We ran PBE0-D3(BJ)//ωB97X-D3(BJ) on the gas-phase dissociation InMe(iPr) → In(iPr) + CH3 (remark: not checked against measurements) and found that its bond dissociation energy (BDE) at 0 K is 1.18 eV.
We ran DD-RSH-CAM on C at an interstitial site (C_i) in wurtzite zinc monoxide (remark: a lower state may be missing; the host's gap may be too wide; this method missed its lab check) and found that its (4+/2+) thermodynamic transition level above the valence band edge is 2.53 eV, its (4+/2+) thermodynamic transition level below the conduction band edge is 1.41 eV, its (2+/+) thermodynamic transition level above the valence band edge is 2.88 eV, its (2+/+) thermodynamic transition level below the conduction band edge is 1.06 eV, its (+/0) thermodynamic transition level above the valence band edge is 3.85 eV and its (+/0) thermodynamic transition level below the conduction band edge is 0.09 eV.
When Ca interstitial in a-AlN (q = +2 e, averaged over the simulation cells) is calculated with PBEsol on r2SCAN geometries (remark: not checked against measurements; a learned potential made the glass; a lower path may be missing), the diffusion barrier for 10 Å of travel starting at the global-minimum site is 3.40 eV.
We ran LAK on r2SCAN geometries on an O atom (bonded to 3 In; 3.22 Å from the defect) at interstitial H (charge -1; as H on metal; nearest metals In at 1.9 Å, In at 2.0 Å, In at 3.2 Å, In at 3.4 Å and In at 3.5 Å) in amorphous In-Ga oxide (In:Ga = 3:1) (remark: such values missed their lab check; a learned potential made the glass; usually not the lowest form at this charge) and found that its ¹⁷O QCC (C_Q) is 4.58 MHz.
We ran optB88-vdW//r2SCAN+rVV10 on the reaction [C2F3O2]* + Mo(CO)6 → [C2F3O2]Mo(CO)5* + CO at a full inhibitor layer of CF3COOH (bound by CF3COOH + OH* → C2O2F3* + H2O; 3.6 per nm²) on a-Al2O3 with an OH site density of 7.2 sites/nm² (1.11 nm² supercell) (remark: not checked against measurements; one patch of a glass that a learned potential made; the slab has a lower form) and found that its energy of the adsorbed products relative to the separated reactants is 0.29 eV.
We ran rev-vdW-DF2//r2SCAN+rVV10 on the reaction [C2H3O2]* + Mo(C6H6)2 → [C2H3O2]Mo(C6H6)* + C6H6 at a full inhibitor layer of acetic acid (bound by AcOH → C2H3O2* + ½ H2; 5.6 per nm²), less one molecule per cell, on bare TiN(100) (1.78 nm² cell) (remark: not checked against measurements; a structure isn't fully relaxed; from a constrained structure, not a true saddle) and found that its transition-state level, with the zero of energy at the separated reactants is 2.76 eV.
When SiHF3 on Ru(0001) is calculated with rev-vdW-DF2, the ΔE_ZPE,ads is 0.01 eV, the q_Bader(ads) is -0.07 e, the work function change upon adsorption at one adsorbate per 1.02 nm² is 0.02 eV and the highest adsorbate normal-mode frequency (harmonic approximation) is 2272 cm^-1.
When gaseous AcOtBu (name: tert-butyl acetate) is calculated with PBE0-D3(BJ)//ωB97X-D3(BJ) (remark: not checked against measurements; the ion is at best metastable), the EA_ad (anion is a loosely bound fragment complex) is -0.08 eV and the VDE (anion optimizes to a loose complex of fragments) is 2.87 eV.
When N1 Re3 in P-6m2, #187 is calculated with r2SCAN, the unit-cell parameter a is 2.813 Å and the unit-cell edge length c is 7.131 Å. As measured, N1 Re3 (P-6m2) has a = 2.811, c = 7.154 Å.
When a normally bonded Si-Si pair close to the interface in SiO2-on-Si(001) model 2 (1.9 Å into the Si from interface 1, total charge 0, reaction: Si-Si + H2O → Si-OH + H-Si) is calculated with HSE06 + transition-state theory with a kT/h prefactor (remark: one path at one site in one model; not checked against measurements), the log10 of the zero-point-energy-corrected forward reaction frequency in Hz (s⁻¹) at 125 °C is -7.7, the log10 of the zero-point-energy-corrected forward reaction frequency in Hz (s⁻¹) at 400 °C is 0.9, the common logarithm of the zero-point-corrected back-reaction rate in s⁻¹ at 125 °C is -14.5 and the common logarithm of the zero-point-corrected back-reaction rate in s⁻¹ at 400 °C is -3.1.
When Ni2 Ta1 Te3 in P2_1/m, #11 (r²SCAN geometry, b < a < c setting) is calculated with HSE06 (remark: without dispersion, so weakly bound layers or chains may lie too far apart), the mean Fermi velocity v_F is 4.58 ×10⁵ m/s.
We ran r2SCAN+rVV10 on the band of the bend of GeH bonded to three Si (4 modes per cell) at the reacting site before the step H* + H* → H2(g) (at neighbouring atoms of two dimers in one row (Ge-H and Ge-H)) on 2×1 Si(001) surface (clean except at the reaction site) (cell area 2.4 nm²) (remark: not checked against measurements; this method's intensities are noisy on Si and Ge, and weak ones by twofold or more) and found that its IR band intensity per simulation cell (electric field along the surface normal) is 0.1 km/mol.
When phosphorus substituting for silicon at a double Shockley-type stacking fault on (0001), (6,2) in Zhdanov notation, in carborundum (SiC) in P6_3mc, #186 (4H, Zhdanov indices toward the Si-face, defect charge +1, vs. its bulk cubic site on the low-energy side of the polar SF) is calculated with r2SCAN (VASP) (remark: not checked against measurements; uncertain by about 0.01 eV from the potential step across the fault), the site energy at 0.9 Å from the fault center toward the anion face (cubic stacking) is 0.100 eV, the E_seg (cubic stacking, 1.6 Å from the fault midplane toward the cation face) is 0.165 eV, the site energy at 3.5 Å from the fault center toward the anion face (cubic stacking) is 0.037 eV, the E_seg (cubic stacking, 4.1 Å from the fault midplane toward the cation face) is 0.231 eV and the site energy E_site in hexagonal (ABA) stacking at a distance of 13.5 Å from the central plane of the fault in the anion-face direction is 0.047 eV.
When a free-standing (010) film of 6 cation layers cut from monoclinic (P21/c) ZrO2 (at +1.5% biaxial strain, bare) is calculated with r2SCAN+rVV10 (remark: not checked against measurements), the effective coordination number (ECoN) of cation layer 1, counted from the surface (average of the two surfaces) is 5.2, the effective coordination number (ECoN) of cation layer 2, counted from the surface (average of the two surfaces) is 6.4 and the effective coordination number (ECoN) of cation layer 3, counted from the surface (average of the two surfaces) is 6.5.
When 3R-tantalum carbosulfide (r2SCAN-relaxed structure) is calculated with r2SCAN (remark: without dispersion, so weakly bound layers or chains may lie too far apart), the resistivity–mean free path product for transport along a, constant-λ approximation is 13.5 ×10⁻¹⁶ Ω m², the product of bulk resistivity and electron mean free path for current along c, with constant mean free path is 272 ×10⁻¹⁶ Ω m² and the constant-mean-free-path ρλ (harmonic mean over the three principal axes) is 19.8 ×10⁻¹⁶ Ω m².
We ran r2SCAN+rVV10 on bare TaN(100) in the cubic structure following chlorine adsorption, 1.3 × 10¹⁴ cm⁻² Cl added (0.77 nm² surface cell) (remark: the starting surface has a lower form) and found that its mean net atomic charge (Bader) before modification, surface Ta that gains 1 added Cl neighbors is 1.90 e, its mean Bader charge of surface Ta bonded to 1 added Cl, after modification is 2.13 e, its mean Ta–N back-bond length before modification, for back bonds that stay intact, surface Ta bonded to 1 of the added Cl is 2.189 Å and its average backbond length to N after the modification for surface Ta bound to 1 of the added Cl (intact backbonds only) is 2.224 Å.
When the reaction MoF6 → MoF5* + F* on bare Co(0001) (0.84 nm² cell, gas at 10 Pa) is calculated with transition-state theory on rev-vdW-DF2//r2SCAN+rVV10 (remark: this method missed its lab check on sticking probabilities), the Arrhenius activation energy for reaction from the adsorbed state (250 °C) is 0.69 eV, the common logarithm of the forward reaction rate coefficient (per second, from the adsorbed state) at 250 °C is 5.7 and the base-10 logarithm of the per-site forward rate in s⁻¹ at 250 °C, assuming no reverse reaction is 4.1.
We ran LC-ωPBE-D3(BJ)/SMD//B3LYP-D4 on the Zn-O cleavage step in wet etching of In, Ga, Zn or Sn oxide (e.g. IGZO or ITO) with aqueous NH3 (cluster model Zn(OH)(H2O)2-OZn(OH)(H2O)2) (with 3 extra explicit water molecules and 1 M etchant, route where the new group first attaches to the metal) (remark: this method missed its lab check; the change with temperature is unreliable; the metal has fewer neighbors than in many solids, so may react far more easily than its film; the metal may hold too few waters; ωB97M-V's barriers on metals are below measured ones; forms with a further bridge, which can be much lower, were left out) and found that its log10 of the Eyring rate constant per bond (s⁻¹) at 80 °C and 1 M etchant is 7.3.
We ran a mean-field microkinetic model on optB88-vdW//rev-vdW-DF2 (worse than guessing on published processes) on thermal ALD of CoAl on Al/Co-terminated CoAl(110) from CoCp(CO)2, then AlI3, then H2 (doses: 10 Pa for 2 s then 100 Pa for 10 s then 100 Pa for 10 s, with 5 s purges) (remark: this model missed its lab check; the model has no sink for the precursor's carbon, so any that stays limits growth; no growth of CoAl; that may be false, as this functional puts deposition too far uphill) and found that its net growth per cycle (GPC) of Al at 300 °C is 0.00 atoms/nm² and its net growth per cycle (GPC) of Co at 300 °C is 0.00 atoms/nm².
When D019 MoIr3 (r2SCAN-relaxed structure) is calculated with r2SCAN + Boltzmann transport with a constant mean free path (remark: this method missed its lab check; a component's sign depends on the scattering that is assumed; the bands' parts of the mean Hall coefficient nearly cancel, so unequal scattering could change even its sign), the ordinary Hall effect (OHE) coefficient in a weak a-axis magnetic field at 295 K (negative for electrons) is -0.286 ×10⁻¹⁰ m³/C, the 295 K low-field ordinary Hall coefficient (B along c, electrons negative, holes positive) is 1.93 ×10⁻¹⁰ m³/C and the ordinary ⟨R_H⟩ (295 K, B → 0, orientation average) is 0.451 ×10⁻¹⁰ m³/C.
We ran r2SCAN on an O atom (bonded to 3 In and 1 Zn; 3.17 Å from the defect) at an O vacancy holding two H (charge +2; as one H on metal and a hydroxyl; the missing O was bonded to 2 In, 1 Ga and 1 Zn; nearest metals In at 2.1 Å, Zn at 2.2 Å, In at 2.2 Å, Ga at 2.4 Å and Ga at 3.7 Å) in amorphous 10:1:1 indium-gallium-zinc oxide (remark: not checked against measurements; a learned potential made the glass; without the cell's charged background, about 0.2 eV higher per unit of positive charge; with the core hole its sign may differ) and found that its O 1s binding energy shift in the initial-state approximation, relative to the O mean in the pristine film is 0.36 eV and its initial-state O 1s core-level binding energy shift relative to the same atom in the defect-free structure is 0.20 eV.
We ran r2SCAN + Kubo-Greenwood on PBEsol geometries on atomic site-swapping disorder in Al2 Ti1 in Cmmm, #65 (chemical long-range order 0.74 on a scale from 0 for random to 1 for ordered, stationary atoms, mean over directions) (remark: not checked against measurements; run without spin, though such a defect may be magnetic) and found that its residual (zero-temperature) resistivity is 145 μΩ-cm.
When N vacancy near the amorphous Al2O3/amorphous Si3N4 interface (distance to interface 2 = 0.2 Å, in a-Si3N4, nearest neighbors 2 × Al, 2 × Si) is calculated with HSE06 (remark: one site in one model; a metastable level; this method missed its lab check; includes rebonding), the Franck–Condon (vertical) transition level from charge +1 to 0, above E_v of a-Si3N4 is 3.48 eV, the lattice relaxation energy following the vertical +1 → 0 transition is 1.83 eV, the Franck–Condon (vertical) transition level from charge 0 to +1, above E_v of a-Si3N4 is 0.35 eV, the lattice relaxation energy following the vertical 0 → +1 transition is 1.29 eV and the ΔQ (+1/0) is 5.0 amu^½ Å.
We ran r2SCAN+rVV10 on a polar Pca2_1 Hf0.5Zr0.5O2(001) slab between the C faces of two TiC(111) electrodes shorted together (8 cation planes thick, ordered alloy, rock-salt TiC strained to fit the film, single domain, polarization counted from cubic fluorite) (remark: not checked against measurements; an electrode reconstructed; an interface reacted) and found that its out-of-plane internal field E_int in the film (positive if parallel to the polarization) is 1.2 MV/cm.